formula & symmetry & case & measured & functional & result \\
\hline
B1 RbF & - & at 3 GPa & RbF (Fm-3m) at ambient pressure: C12 14 GPa (295 K); RbF (NaCl structure, Fm-3m) at ambient pressure: Young's modulus 33.35 GPa (polycrystal, 298 K, Voigt-Reuss-Hill average of single-crystal constants, from single-crystal elastic constants); RbF (NaCl type, Fm-3m) at ambient pressure: C11 55.09 GPa (single crystal, 300 K, adiabatic); RbF (rocksalt, Fm-3m) at ambient pressure: shear modulus 13 GPa, C44 9.25 GPa & DFT (PBE) & arithmetic mean of the Voigt and Reuss shear moduli 15.64 GPa; E_VRH 41.41 GPa; elastic constant C11 82.05 GPa; elastic constant C12 17.88 GPa; elastic constant C44 9.23 GPa \\
MgTe & F-43m & - & - & PET-OMAD-S (machine-learned potential) & arithmetic mean of the Voigt and Reuss shear moduli 9.01 GPa; E_VRH 25.16 GPa; elastic constant C11 46.60 GPa; elastic constant C12 37.23 GPa; elastic constant C44 13.94 GPa; highest Γ-point phonon frequency of the simulation cell 273.2 cm^-1 \\
GaBP2 & P-4m2, No. 115 & - & - & SevenNet-l3i5 (machine-learned potential) & arithmetic mean of the Voigt and Reuss shear moduli 57.26 GPa; E_VRH 150.6 GPa; elastic constant C11 238.6 GPa; elastic constant C12 65.19 GPa; elastic constant C13 105.6 GPa; elastic constant C33 192.7 GPa \\
AlInN2 & Cm, No. 8 & - & - & PET-OMAD-S (machine-learned potential) & arithmetic mean of the Voigt and Reuss shear moduli 74.38 GPa; E_VRH 193.3 GPa; highest Γ-point phonon frequency of the simulation cell 695.5 cm^-1; ΔE_mix vs. P63mc InN and P63mc AlN 67.66 meV per atom; Poisson's ratio (Hill) 0.299; empirically estimated Vickers hardness 11.23 GPa \\
In4SbN3 & P-43m, No. 215 & - & - & PET-OMAD-S (machine-learned potential) & arithmetic mean of the Voigt and Reuss shear moduli 30.97 GPa; E_VRH 83.65 GPa; highest Γ-point phonon frequency of the simulation cell 448.5 cm^-1; ΔE_mix vs. F-43m InSb and F-43m InN 294.2 meV per atom; Poisson's ratio (Hill) 0.351; empirically estimated Vickers hardness 4.676 GPa \\
zinc-blende ZnSe & F-43m, No. 216 & at 0.5 GPa & ZnSe (F-43m) at ambient pressure: shear modulus 29.1 GPa, Young's modulus 75.4 GPa (polycrystal, ultrasonic pulse-echo overlap), C12 50.6 GPa (298 K), C44 40.6 GPa (298 K); ZnSe (cubic, F-43m) at ambient pressure: C11 80.96 GPa (single crystal, 298 K) & DFT (PBEsol) & arithmetic mean of the Voigt and Reuss shear moduli 28.70 GPa; E_VRH 75.51 GPa; elastic constant C11 91.75 GPa; elastic constant C12 56.41 GPa; elastic constant C44 39.73 GPa \\
MgSe & Cmc2_1, No. 36 & - & - & PET-OMAD-S (machine-learned potential) & arithmetic mean of the Voigt and Reuss shear moduli 11.29 GPa; E_VRH 31.45 GPa; highest Γ-point phonon frequency of the simulation cell 301.8 cm^-1; Poisson's ratio (Hill) 0.393; longitudinal sound velocity vl (polycrystalline) 4.411 km s⁻¹; speed of sound (shear waves, polycrystal) 1.855 km s⁻¹ \\
InAl2PAs2 & I-4m2, No. 119 & - & - & GFN1-xTB (tight binding) & arithmetic mean of the Voigt and Reuss shear moduli 17.26 GPa; E_VRH 47.56 GPa; elastic constant C11 100.6 GPa; elastic constant C12 40.74 GPa; elastic constant C13 55.02 GPa; elastic constant C33 80.48 GPa \\